DFT results

r²SCAN+rVV10 predicts that tetragonal KGaSe2 (I4/mcm) has an atomic volume of 25.6 A^3/atom.
r²SCAN+rVV10 predicts that tetragonal tantalum borate (I4_1/amd) has a static ε_r of 14.1.
HSE06 predicts that InHfNbN4 (Ima2) has a theoretical minimum vertical gap between the valence and conduction bands of 1.82 eV.
HSE06 predicts that tetragonal CsCd4Sb2I3 (P-4m2) has a theoretical minimum vertical gap between the valence and conduction bands of 1.70 eV and a theoretical E_g^SOC of 1.50 eV.
r2SCAN predicts that PtSiS (Pbca) has a theoretical density of 8.53 g/cm³, an energy above the convex hull of competing phases of 28 meV per atom and a crystal binding energy relative to isolated atoms of 5.24 eV atom⁻¹.
r2SCAN gives cubic CrSeI (F-43m) an atomic volume of 27.8 A^3/atom.
r²SCAN+rVV10 predicts that TlSbP2S6 (P21) has a ΔH_f of -0.39 eV atom⁻¹.
PBE gives tetragonal PtThTe (P4/nmm) an atomic volume of 26.5 A^3/atom.
r²SCAN+D4 predicts that orthorhombic boron thiophosphate (I222) has an atomic volume of 21.9 A^3/atom. As measured, it has a volume of 22.15 Å³/atom (diffraction).
r²SCAN with independent particles and HSE06's gap, at long wavelengths gives rhombohedral ScIn3Br6 (R-3) (gap: HSE06, wavelength: 589, thickness: 500) a long-wavelength refractive index (IPA) of 2.18 and an independent-particle birefringence Δn in the long-wavelength limit of 0.037.
self-consistent phonons (a learned potential corrected by r²SCAN, on DFT's structure as the potential relaxed it when warm) gives CuInSnS4 thiospinel (Imma) (temperature: 300) a lowest static phonon frequency in the supercell at room temperature (SCPH, r2SCAN-corrected potential) of 43 cm^-1, a static ω of the softest cell-doubling phonon (T = 300 K, SCPH, r²SCAN-corrected ML potential) of 43 cm^-1, a static-limit frequency of the softest q = 0 optical phonon at room temperature from SCPH with a machine-learned force field corrected to r²SCAN of 54 cm^-1, a static ω of the lowest optical phonon at Γ (if polar, T = 300 K, SCPH, r²SCAN-corrected ML potential) of 54 cm^-1, an anharmonicity measure σ at room temperature from SCPH with an r2SCAN-corrected potential of 0.26 and a volume at room temperature from SCPH with an r2SCAN-corrected machine-learned potential of 21.04 A^3/atom.
HSE06 gives hexagonal Ba3(BO3)As (P6_3/mmc) a theoretical minimum vertical gap between the valence and conduction bands of 2.47 eV.
r²SCAN+rVV10 predicts that rhombohedral GeSb2Se4 (R-3m) has a largest effective mass of either carrier type along any direction of 0.43 mₑ.
r2SCAN gives orthorhombic Cs2SnICl3 (Aem2) a clamped-ion permittivity ε_∞ computed with the r2SCAN functional of 3.75.
r2SCAN predicts that trigonal Ti3CO (P3m1) has a net magnetization of 0.00 μB/atom.
vdW-DF3-opt2 gives monoclinic Hg2AuNbF6 (Cm) (no spin) a theoretical bandgap energy of 0.00 eV.
r²SCAN, of the electrons alone, at long wavelengths gives marcasite ruthenium diphosphide a real part of the refractive index of 4.172 and a linear birefringence of 0.479.
PBEsol predicts that cubic CuZn (P2_13) has a net magnetization of 0.00 μB/atom.
r2SCAN gives orthorhombic lithium tetrabromogallate (Cmcm) a high-frequency dielectric constant of 3.25, a lowest optical phonon frequency of 34 cm^-1, a frequency of the highest optical mode at the Γ point (LO–TO splitting included) of 314 cm^-1 and a total width Δω of the hyperbolic spectral ranges of 163 cm^-1.
r2SCAN predicts that ThReB4 (Cmmm) has a ΔH_f of -0.58 eV atom⁻¹.
r2SCAN predicts that orthorhombic RbNaNb2O6 (Amm2) has an atomic volume of 13.0 A^3/atom.
r2SCAN predicts that cubic AuZnIn (F-43m) has a solar absorptance of a flat surface of 20 %, a plasmonic quality factor −ε_1/ε_2 at 633 nm of 1.90, a power reflection coefficient at 633 nm of 81 % and a visible light transmittance of a film 10 nm thick of 35 %.
a learned potential, harmonic, on a structure that the potential relaxed and DFT didn't gives trigonal SnSiF6 (P3) a lowest zone-center optical phonon frequency (MLIP, imaginary shown as negative) of 49 cm^-1, a MLIP highest zone-center phonon frequency without the non-analytical correction of 737 cm^-1, a lowest phonon frequency at cell-doubling wavevectors from a machine-learning potential (negative if imaginary) of 40 cm^-1, a most negative phonon frequency (MLIP, 0 if no imaginary modes) of 0 cm^-1, a maximum phonon frequency (machine-learning potential) of 846 cm^-1 and a first moment of the normalised phonon DOS from a machine-learned potential of 340 cm^-1.
Boltzmann equation in r²SCAN gives monoclinic Ba2CaUO6 (P2_1/c) a relative coherence contribution to the lattice thermal conductivity at room temperature (BTE, r2SCAN) of 24 % and a r2SCAN BTE lattice thermal conductivity at room temperature, averaged over x, y and z of 1.53 W/m·K.